Computed values

Crystal, Space group, Case, Method, Remark, Result, measured
hexagonal CdTe, -, -, GGA-PBEsol, -, C33 71.27 GPa; C44 11.81 GPa; Hill-averaged Poisson ratio 0.351; isotropic aggregate VP 3.216 km s⁻¹; polycrystalline transverse sound velocity 1.540 km s⁻¹; θD from the mean sound velocity 158.8 K, "CdTe (F-43m): Poisson's ratio 0.4; CdTe (sphalerite, F-43m): Debye temperature 164 K (0 K); CdTe (zincblende, F-43m): longitudinal speed of sound 3.4 km/s (300 K), transverse speed of sound 1.7 km/s (300 K)"
Ga5AlP5As, Cm, -, MACE-MPA-0 (machine-learned potential), without LO-TO splitting, maximum zone-center phonon frequency (no LO-TO splitting) 401 cm-1, -
hexagonal ordered Na₀.₅Li₀.₅S, P6₃/mmc, +2.25% biaxial strain in the (0001) plane, r2SCAN meta-GGA, -, effective mass of electrons 0.46 m_0, -
YAlGa2N4, I-4, +1.6% uniaxial strain along [001], DFT-LDA, -, computed Eg 1.97 eV, -
orthorhombic ordered Si₀.₅Sn₀.₅, Imm2, -, HSE06 hybrid DFT, -, computed Eg 0.22 eV, -
rhombohedral PbSnP₂, R3m, -, PBE+D3(BJ), -, formation energy 0.13 eV/atom, -
tetragonal In₃P₂As, I4̄m2, -, PET-OMAD-S (machine-learned potential), -, K0 61 GPa, -
tetragonal ScTaO₄, I4̄m2, -, vdW-DF2, -, directionally averaged hole effective mass (harmonic mean) 2.019 m_0, -
orthorhombic HfTi₃Se₅O₃, Pmm2, at 3 GPa, GGA-PBEsol, -, average volume per atom 18.1 Å³/atom, -
tetragonal LuBiAl₂O₆, P4/mmm, -, GGA-PBE, doubtful: it includes the strain energy of another functional's geometry, formation energy -2.55 eV/atom, -
β-Si3N4, P63/m, +2.25% biaxial strain in the (11-20) plane, GFN1-xTB (tight binding), -, average volume per atom 11.6 Å³/atom, "unstrained Si3N4 (P63/m): volume 10.39 Å³/atom (150 K, diffraction)"
ordered In₀.₅Ga₀.₅Se, -, 2D sheet, PBE+D3(BJ), without LO-TO splitting, maximum zone-center phonon frequency (no LO-TO splitting) 278 cm-1, -
hexagonal VSe, P6₃/mmc, -, SevenNet-0 (machine-learned potential), not the ground state, average volume per atom 17.7 Å³/atom, volume 16.59 Å³/atom (diffraction)
cubic perovskite SrTiO₃, -, +1% uniaxial strain along [001], rigid-ion Morse (force field), -, strain-induced change in total energy 0.625 meV/atom; stress along the uniaxial loading direction (positive for tension) 1.642 GPa, -
ZnSnO3, R32, -2.4% biaxial strain in the (0001) plane, GGA-PBE, doubtful, strain-induced change in total energy 13.94 meV/atom, -
VWN2, P3m1, -, GGA-PBEsol, -, formation energy -0.64 eV/atom, -
trigonal MgGe₂ZrO₅, P3m1, -0.75% biaxial strain in the (0001) plane, r²SCAN+rVV10, -, effective mass of electrons 0.67 m_0, -
monoclinic HfReSe₄, P2/m, -, PBE+D3(BJ), -, D(E) averaged from about 0.2 eV below to about 0.2 eV above EF 0.514 states/eV per atom, -
tetragonal CeRuPO, P4/nmm, at 15 GPa, GGA-PBEsol, -, unit cell dimension a 3.902 Å; cell length c 7.440 Å; mass per unit volume 8.447 g/cm3; average nearest-neighbor distance ⟨dNN⟩ 2.278 Å; shortest P–X distance (X in the first shell) 2.285 Å; maximum distance from P to its first-shell neighbors 2.285 Å, "CeRuPO (tetragonal ZrCuSiAs type, P4/nmm) at ambient pressure: a = 4.027 Å (powder XRD)"
monoclinic SnSi₂O₆, C2/c, -1% biaxial strain in the (100) plane, GGA-PBEsol, -, lowest q = 0 optical phonon frequency ν_opt (minus sign if imaginary) 109.5 cm-1; mean high-frequency relative permittivity 3.109; direction-averaged n(0) 1.763, -
tetragonal Y₂PtZn, P4/mmm, -, BLYP, -, formation energy -0.95 eV/atom, -
tetragonal Zr₂GeSiO₈, I4̄, "+1.6% uniaxial strain along [100], other dimensions held", PET-OMat-S (machine-learned potential), -, strain-induced change in total energy 3.115 meV/atom; stress along the uniaxial loading direction (positive for tension) 5.968 GPa, -
rhombohedral ordered Mg₀.₅Cd₀.₅S, R3̄m, -0.8% uniaxial strain along [11-20], GGA-PBE, -, average lateral strain 0.211 %, -
monoclinic SnGeSiSe₆, P2, -0.8% biaxial strain in the (100) plane, GGA-PBEsol, -, strain-induced change in total energy 0.492 meV/atom; mean in-plane stress (negative in compression) -0.267 GPa, -
trigonal PbGaGeH, P3m1, -, GGA-PBEsol, -, mass per unit volume 7.932 g/cm3; unit cell dimension a 4.208 Å; cell length c 4.786 Å; average distance from the Pb site to its 3 nearest neighbors 2.458 Å, -
trigonal La₂YTiO₆, P3m1, -, GGA-PBE, -, D(E) averaged from about 0.2 eV below to about 0.2 eV above EF 0.235 states/eV per atom; spin polarization P close to the Fermi level 99.94 %; largest single-site spin moment (m_max) 0.894 Bohr magnetons, -
tetragonal MnHg₃, P4/mmm, -, RPBE, doubtful: it includes the strain energy of another functional's geometry, formation energy 0.44 eV/atom, -
ZrO2, P42/nmc, -, GGA-PBE, -, formation energy -3.56 eV/atom, "ZrO2 (phase not stated): formation enthalpy -1097.5 kJ/mol (single crystal, 298.15 K, combustion calorimetry)"
monoclinic ScGaO₃, Cm, -1.6% biaxial strain in the (010) plane, r2SCAN meta-GGA, doubtful, directionally averaged hole effective mass (harmonic mean) 1.947 m_0, -
Cu3Au-type Ag₃Au, -, on the lattice of Ag3In, BLYP, -, D(E) averaged from about 0.2 eV below to about 0.2 eV above EF 0.290 states/eV per atom, -
alpha-cristobalite SiO₂, P4₁2₁2, -1.5% uniaxial strain along [001], GGA-PBE, -, static dielectric constant 4.0, "unstrained SiO2 (cristobalite, P41212): static permittivity 3.81 (ceramic, microwave frequency)"
rhombohedral Ti₄MoN₅, R3̄m, +2% biaxial strain in the (0001) plane, GFN1-xTB (tight binding), -, strain-induced change in total energy 7.365 meV/atom; mean in-plane stress (negative in compression) 4.311 GPa, -